Simulation summary

DFT-PBE gives InAlAsSb in R3m a lowest ω_opt(Γ) (< 0 if imaginary) of 45.84 cm-1. PBE+D3(BJ) gives rhombohedral Mo2VTaO11 in R3m, rhombohedral (remark: doubtful) a harmonic mean of the directional hole effective masses of 2.638 mₑ. DFT (LDA) predicts that rhombohedral B2NP in R3m, rhombohedral (remark: doubtful: the gap is so narrow that the bands may be inverted) has an electron effective mass m* of 0.40 mₑ. DFT-PBEsol predicts that orthorhombic Nb3W2 in Fmmm, orthorhombic (+2% (001) biaxial strain) has an electronic DOS in a window of about ±0.2 eV centered on the Fermi energy of 0.769 states/eV per atom, a strain energy E_s of 11.45 meV/atom and an average of the two in-plane principal stresses (tension taken as positive) of 5.558 GPa. PBE+D3(BJ) gives rhombohedral Ga2B3N4As in R3m, rhombohedral a volume per atom of 9.5 Å³/atom. PET-OMat-S (machine-learned potential) predicts that tetragonal Ru2ThGe2 in I4/mmm, tetragonal has a volume per atom of 18.5 Å³/atom. revPBE+D3(BJ) predicts that Al2AsSb in R3m (+2.4% biaxial strain in the (10-10) plane, other dimensions held) (remark: without LO-TO splitting) has a maximum zone-center phonon frequency (no LO-TO splitting) of 353 cm-1. DFT-PBEsol gives orthorhombic Ni9Fe2Mn in Cmmm, orthorhombic (pressure: 3 GPa) an electronic DOS in a window of about ±0.4 eV centered on the Fermi energy of 0.828 states/eV per atom, an electron spin polarization in an energy window around E_F of -32.44 % and a largest local spin magnetic moment μ_spin of 3.197 μ_B. WC gives tetragonal ZrPbO3 in I4/mcm, tetragonal a calculated bandgap of 2.08 eV. WC predicts that rhombohedral Zn4CdS5 in R3m, rhombohedral has a calculated minimum direct energy gap of 1.443 eV. Experimentally, Zn4CdS5 (alloy, F-43m) has a band gap of 3.25 eV (film, 190 nm, optical absorption). PET-MAD-S 1.6 (machine-learned potential) predicts that monoclinic Al4ScYN6 in Cm, monoclinic (+0.75% (001) biaxial strain) has a volume per atom of 10.0 Å³/atom. DFT-PBEsol gives rutile NiF2 in P42/mnm, tetragonal ([110] axis strained uniaxially by +0.8%) a largest local spin magnetic moment μ_spin of 1.614 μ_B, a strain energy E_s of 0.296 meV/atom and a uniaxial stress σ (positive in tension) of 1.450 GPa. Experimentally, unstrained NiF2 (tetragonal, P42/mnm) has an ordered moment of 2 μB (for Ni, 23 K).